1. Mg$_2$CdZnTe$_4$ (No. 8), neutral vacancy on the Te sublattice (next to 3 Mg and 1 Zn), 32-atom supercell, elemental reference states: PET-OMat-S (machine-learned potential) E$_{form}$ 3.34 eV
2. rhombohedral BaTiO$_3$ (No. 160), neutral vacancy on the Ti sublattice, 35-atom simulation cell, +1.2% equibiaxial strain parallel to (0001): DFT (r2SCAN) total spin moment m$_s$ of the cell 4 μ_B, largest single-site spin moment (m$_{max}$) 0.311 μ_B
3. InAlPAs (P3m1), (11-20) surface, 8.1 Å film: PBE+D3 E$_{vac}$ − E$_{VBM}$ 5.40 eV
4. Nb6Si2CN3 (Amm2): PET-MAD-S 1.6 (machine-learned potential) average volume per atom 13.0 Å3/atom
5. molybdenite (MoS$_2$) (No. 194), Bi at the S position, +3.6% biaxial strain in the (0001) plane, 1/16 doping: PBE+D3(BJ) (remark: doubtful: the moment doesn't fit the electron count, so bands are partly filled on this k-mesh) total spin moment m$_s$ of the cell 0.809 μ_B, largest single-site spin moment (m$_{max}$) 0.133 μ_B
6. Li$_2$IrGa (No. 216), (1 1 0)-oriented surface, 4.2 Å slab: DFT (PBEsol) average DOS within approximately ±0.2 eV of the Fermi level 0.403 states/eV per atom
7. CaF2-type CoSi$_2$, Bi at the Si position, 1/16 substitution: DFT (LDA) average DOS within approximately ±0.4 eV of the Fermi level 0.316 states/eV per atom
8. MgSiO$_3$ (No. 12): WC average volume per atom 9.3 Å3/atom [lab value: MgSiO3 (Pbca): volume 10.41 Å³/atom (diffraction)]
9. ZrB2 (Cmmm): DFT (PBEsol) average DOS within approximately ±0.4 eV of the Fermi level 0.098 states/eV per atom
10. skippenite (Bi$_2$Se$_2$Te), isolated sheet, 2L: HSE06@PBE calculated VBM–CBM gap 1.15 eV [lab value: bulk Bi2Se2Te (alloy, R-3m): band gap 0.25 eV (ARPES at 10-80 K)]
11. InGaSSe (No. 160), isolated sheet, 2L: PET-OMAD-S+D3(BJ) (machine-learned potential) cleavage energy 0.48 J/m2
12. WTi$_3$O$_8$ (No. 65), Bi at the Ti position (site 1 of 2), 1/6 substitution: DFT (PBE) largest single-site spin moment (m$_{max}$) 0.356 μ_B